Simulation summary

In2Sc2AlN5 in R3m; PET-OMat-S (machine-learned potential); V/N: 11.5 A^3/atom
ordered Ta1.5Nb0.5C in Pm; SCAN; electronic density of states near the Fermi level (within about 0.2 eV): 0.244 states/eV per atom
GaMn2LiO4 in I-42m; DFT-r2SCAN (remark: not the ground state); minimum optical phonon frequency ω_min at the Γ point (imaginary modes negative): 150.8 cm^-1
TaMoCo2 in Pmmm; MACE-MPA-0 (machine-learned potential); incompressibility: 236 GPa
InGaAsBi in I212121; PET-OMAD-S (machine-learned potential) (remark: without LO-TO splitting); highest Γ-point phonon frequency: 222 cm^-1
KIF2 in P63/mmc; DD-r2SCANH+SOC; calculated bandgap: 5.05 eV
Tl2GeS in I-42d; DFT-r2SCAN (remark: without LO-TO splitting); highest Γ-point phonon frequency: 210 cm^-1
Hf2ZrCu in P4/mmm; rSCAN; electronic density of states near the Fermi level (within about 0.2 eV): 0.767 states/eV per atom; avg. Fermi velocity vF: 2.842 10⁵ m/s
SnCdAg2SeSTe2 in Cm; DFT-PBEsol; formation energy per atom: -0.22 eV/atom
GaIn5N6 in P2/m; MACE-MPA-0 (machine-learned potential); incompressibility: 175 GPa
ordered CdS0.75Te0.25 in R3m; DFT-r2SCAN; V/N: 27.6 A^3/atom
Ir2Sc3YMg4 in Amm2, under biaxial strain of -1.5% in the (010) plane; DFT-PBEsol; minimum optical phonon frequency ω_min at the Γ point (imaginary modes negative): 84.63 cm^-1
Rb2Ca2SbBi in P4mm, -3% [100] uniaxial strain; DFT-HSE06; calculated minimum vertical band gap: 1.796 eV
orthorhombic SiS2, -1% [100] uniaxial strain; r2SCAN+D3(BJ) (remark: without LO-TO splitting); highest Γ-point phonon frequency: 626 cm^-1 [observed: unstrained SiS2 (bulk chain structure of edge-sharing tetrahedra, Ibam): highest zone-centre phonon 630 cm⁻¹ (Raman)]
Mg2CdO3 in P3m1; r2SCAN+rVV10; V/N: 13.1 A^3/atom
FeIrSrB2 in I-4m2; DFT-r2SCAN; electronic density of states near the Fermi level (within about 0.2 eV): 0.600 states/eV per atom; spin polarisation of the electronic states near the Fermi level: -76.87 %; largest single-site spin moment (m_max): 1.356 Bohr magnetons